Computed values

In the lab, unstrained SiO2 (P3221) shows a volume of 13.03 Å³/atom (diffraction). According to MACE-MPA-0 (machine-learned potential), SiO2 [I4/mmm] (ε_biax = +1.5% in the (001) plane) has an atomic volume of 18 Å^3/atom.